Calculated properties

| Compound | Symmetry | System | Theory | Volume [Å³/atom] | experiment |
|---|---|---|---|---|---|
| K$_2$Sn$_2$Se$_5$ | C2/c, no. 15 | -1% biaxial strain in the (010) plane | PET-OMat-S (machine-learned potential) | 31.7 | - |
| La$_2$V$_2$ZnGa$_8$ | I4/mmm, no. 139 | - | GGA-PBE | 19.8 | - |
| ordered Rb$_{0.5}$Li$_{0.5}$TaO$_3$ | Pmm2, no. 25 | +1% uniaxial strain along [100] | GGA-PBEsol | 12.8 | - |
| ordered Mg$_{0.5}$Zn$_{0.5}$La$_3$ | P4/mmm, no. 123 | - | r²SCAN | 32.1 | - |
| Heusler TiFe$_2$Sn | Fm$\bar{3}$m, no. 225 | -2.4% biaxial strain in the (001) plane | PET-OMat-S (machine-learned potential) | 13.4 | unstrained TiFe2Sn (Fm-3m): volume 14.01 Å³/atom (diffraction) |
| In$_4$Ga$_3$Sb$_6$As | R3m, no. 160 | - | PET-OMat-S (machine-learned potential) | 32.7 | - |
| magnesium aluminate spinel | Fd$\bar{3}$m, no. 227 | at 10 GPa | GGA-PBEsol | 9.1 | MgAl2O4 (Fd-3m) at ambient pressure: volume 9.42 Å³/atom (diffraction) |
| Li$_4$In$_2$GaAs | R$\bar{3}$m, no. 166 | - | GGA-PBEsol | 17.2 | - |
| Cd$_5$MnS$_5$Se | P3m1, no. 156 | at 0.5 GPa | GGA-PBE | 25.7 | - |
| Sr2TiNbO6 | P4/mmm | -3% biaxial strain in the (001) plane | PET-OMat-S (machine-learned potential) | 12.5 | - |
| alpha-ZrNCl | Pmmn | - | PBE+D3(BJ) | 19.5 | ZrNCl (R-3m): volume 17.29 Å³/atom (diffraction) |
| CdGa$_2$SnO$_6$ | P$\bar{3}$m1, no. 164 | +2% biaxial strain in the (0001) plane | PBE+D3(BJ) | 12.3 | - |
| WTaS$_4$ | P2/m, no. 10 | - | PBE+D3(BJ) | 17.9 | - |
| CuGe$_2$SnO$_5$ | P3m1, no. 156 | - | rev-vdW-DF2 | 14.8 | - |
| SrAs2O6 | P-31m | at 4 GPa | PET-OMat-S (machine-learned potential) | 12.5 | - |
| La$_3$Ag$_3$Si$_2$Ge | P$\bar{6}$, no. 174 | +1% biaxial strain in the (0001) plane | r²SCAN | 23.4 | - |
| NbCrGe | P3m1, no. 156 | - | LDA | 15.0 | - |
| orthorhombic TiNiSi | Pnma | - | GGA-PBEsol | 12.8 | volume 13.19 Å³/atom (diffraction) |
| TiSi | Cmmm | - | GGA-PBE | 14.6 | - |
| cubic PbHfO3 | Pm-3m | - | GGA-PBEsol | 14.0 | PbHfO3 (Pbam): volume 14.12 Å³/atom (diffraction) |
| NaNbN$_2$ | R$\bar{3}$m, no. 166 | +2% uniaxial strain along [1-100] | GGA-PBE | 12.3 | - |
| Cs2InBiBrCl5 | I4mm | - | PET-OMat-S (machine-learned potential) | 39.4 | - |
| SrCa$_4$Ni$_{17}$As$_8$ | Amm2, no. 38 | - | GGA-PBE | 15.3 | - |
| CaCu5-type LaCu5 | P6/mmm | - | PET-OMAD-S (machine-learned potential) | 15.3 | - |